Computed values

- BiIn2Pd2 [P3m1, No. 156], lead dopant on an indium site (Pb_In) (site 4 of 4), 25% Pb substitution: PBE N(E) within ~0.4 eV of EF 0.458 states/eV per atom
- InS [R3m], sheet, 4 layers: PBE+D3(BJ) (remark: doubtful) electron affinity χ 4.84 eV
- CuLiClBr [P3m1, No. 156]: PET-MAD-S 1.6 (machine-learned potential) volume 21.4 Å³/atom
- B2NSb [P3m1, No. 156]: PBE volume 12.2 Å³/atom
- rutile VO2 [P42/mnm]: PBE volume 10.0 Å³/atom [lab value: volume 9.77 Å³/atom (diffraction)]
- CaIrS2O [Cmcm]: SevenNet-l3i5 (machine-learned potential) modulus of rigidity (Hill average) 30.20 GPa, Hill Young's modulus EH 79.93 GPa, ω_max(Γ) of the simulation cell 410.3 cm^-1, ΔE_mix vs. Cmcm CaIrO3 and Cmcm CaIrS3 143.8 meV atom⁻¹, Voigt-Reuss-Hill Poisson ratio ν_VRH 0.323, polycrystalline longitudinal sound velocity 4.341 km s⁻¹
- (11-20)-oriented GeSi3C3Sn surface [R3m, No. 160], film thickness 6.7 Å: PBEsol surface energy 1.16 J m-2
- TiAl2, (001) film, about 12 Å thick, with Si for the outermost Al: LDA WF 4.15 eV
- Ta2WN3, (10-10) film, about 9 Å thick (on the ordered crystal's own axes), with C for the outermost N: PBEsol N(E) within ~0.2 eV of EF 0.477 states/eV per atom
- Ge4SSeTe2 [Pm]: rev-vdW-DF2 (remark: doubtful) directionally averaged hole effective mass (harmonic mean) 0.405 m0
- BiYO2Te [I4mm], (100) surface, 7.8 Å film: PBEsol (remark: doubtful: it includes the strain energy of another functional's geometry) surface energy 0.99 J m-2
- BiPb [P4/mmm, No. 123]: SevenNet-l3i5 (machine-learned potential) volume 32.0 Å³/atom
- delafossite AgAlO2 [R-3m], (11-20) surface, 8.6 Å film: LDA (remark: doubtful: it includes the strain energy of another functional's geometry) surface energy 1.58 J m-2
- Be4TeO7 [F-43m], Sb substituting for Be, 1 in 16: SevenNet-l3i5+D3(BJ) (machine-learned potential) ΔE_sub 7.16 eV
- SnSiGe2 [P63mc], (10-10) surface, 7.1 Å film, hydrogen-capped: PBE E_vac − E_VBM 4.51 eV
- double perovskite MoNiBa2O6, neutral missing barium atom (V_Ba), relative to the pure elements, supercell of 30 atoms: PBE (remark: doubtful) energy of formation 7.44 eV
- (110)-oriented zinc-blende CuCl surface [F-43m, No. 216], film thickness 5.6 Å: r2SCAN+D3(BJ) (remark: doubtful: it includes the strain energy of another functional's geometry) surface energy 0.16 J m-2
- (001)-oriented scheelite-type MoPbO4 surface, film thickness 9.0 Å: r2SCAN+rVV10 surface energy 0.51 J m-2
- rock-salt LaTe [Fm-3m]: SevenNet-l3i5 (machine-learned potential) volume 34.2 Å³/atom [lab value: volume 32.91 Å³/atom (diffraction)]
- AlAgKF5 [Pmmm, No. 47]: PBEsol calculated bandgap energy 3.07 eV
- (11-20)-oriented AlBAsSb surface [R3m, No. 160], film thickness 7.8 Å: WC electron affinity χ 4.32 eV
- SnPbI4 [R-3m, No. 166]: HSE06 calculated largest eigenvalue gap in the neighborhood of the Fermi level 2.564 eV, calculated energy of the lowest unoccupied state relative to the highest occupied state 2.564 eV
- (0001)-oriented VGe2 surface [P6_222, No. 180], film thickness 10.9 Å: r2SCAN N(E) within ~0.2 eV of EF 0.572 states/eV per atom, spin polarization near the Fermi level 8.28 %, largest local magnetic moment (spin contribution) 1.875 Bohr magnetons
- Hf5Sb4 [P63/mcm], Ta substituting for Hf (14-fold site), 1 in 20: PBE N(E) within ~0.4 eV of EF 0.594 states/eV per atom
- cubic TiC, neutral missing carbon atom (V_C), supercell of 32 atoms, under titanium-rich conditions: MACE-MPA-0 (machine-learned potential) energy of formation -1.13 eV
- NbWTeS3, sheet: PBE (remark: doubtful) N(E) within ~0.4 eV of EF 0.496 states/eV per atom
- (010)-oriented Ti3SeS2 surface [Cm, No. 8], film thickness 8.2 Å: r2SCAN WF 3.65 eV
- (110)-oriented CuPtHf2 surface [P4/mmm, No. 123], film thickness 9.4 Å: RPBE N(E) within ~0.2 eV of EF 0.957 states/eV per atom
- MoWS2Se2 [Pm, No. 6]: PBE+D3(BJ) lattice constant a 5.565 Å, length of lattice vector b 3.216 Å, lattice constant c 12.48 Å, β (conventional cell) 90.47 °
- SnGe2SeTe2 [P3m1], neutral Se vacancy, 24-atom cell, from the pure elements: PET-MAD-S 1.6 (machine-learned potential) (remark: doubtful: it includes the strain energy of another functional's geometry) energy of formation 2.19 eV
- LaB6 [Pm-3m, No. 221]: r2SCAN N(E) within ~0.2 eV of EF 0.123 states/eV per atom
- Si4GeC3 [P-43m, No. 215]: r2SCAN volume 12.8 Å³/atom